DFT results

Within r²SCAN, a (010)-oriented CuIn2Se3Cl surface [Cm, #8] (6.1 Å film) is found to have an ionization energy of 5.6 eV.
a (001)-oriented NiBi2O6 surface [P4_2/mnm, #136] (9.8 Å film) was studied in SOGGA, where its work function equals 5.2 eV.
Within PET-MAD-S 1.6 (machine-learned potential), ScAu5 [C2/m, #12] (remark: without LO-TO splitting) is found to have a highest zone-center phonon of 205 cm⁻¹.
A neutral tin vacancy (11-fold site) in Mg2Pd3Sn2 [R3m, #160] (28-atom cell) was studied in r²SCAN, where its mean outward shift of the defect site's first shell of neighbours equals -0.025 Å and its largest shift of a host atom equals 0.223 Å.
a (010)-oriented Nb8Fe surface [Fmmm, #69] (9.7 Å film) was studied in HSE06, where its theoretical band gap equals 0.0 eV.
An ultrathin sheet of GeSbSe [C2/m, #12] (2 layers) was studied in LDA, where its ionization energy equals 4.7 eV.
Tantalum incorporated on the hafnium sublattice (4-fold site) in Hf6PdAs2 [P31m, #157] (1 in 18) was studied in SOGGA, where its density of states within about 0.4 eV of the Fermi level equals 0.596 states/eV per atom.
Within PBEsol, a neutral magnesium vacancy (site 2 of 3) in Mg5Y6Bi [Immm, #71] (24-atom cell, from the pure elements) is found to have a formation energy of 1.8 eV.
Fe3Sn4 [C2/m, #12] was studied in r²SCAN, where its density of states within about 0.4 eV of the Fermi level equals 0.491 states/eV per atom and its largest spin moment on one atom equals 2.502 μB.
Zinc incorporated on the copper sublattice in CuBS2 [I-42d, #122] (10% Zn) was studied in HSE06, where its theoretical widest gap near the Fermi level equals 2.621 eV and its theoretical gap between filled and empty levels equals 0.000 eV. As measured, CuBS2 (I-42d) has an optical gap of 3.61 eV (at an unstated temperature, by diffuse reflectance, on a powder).
A neutral hydrogen interstitial in ordered Sr0.8Ca0.2S [I4/mmm, #139] (30-atom cell, from the pure elements) was studied in MACE-MPA-0 (machine-learned potential), where its formation energy equals 1.1 eV.
Within PBEsol, a (100) slab of ScHfIr2 (about 9 Å thick ({110} on the underlying cubic axes), with Pt for the outermost Ir) is found to have a density of states within about 0.2 eV of the Fermi level of 0.526 states/eV per atom.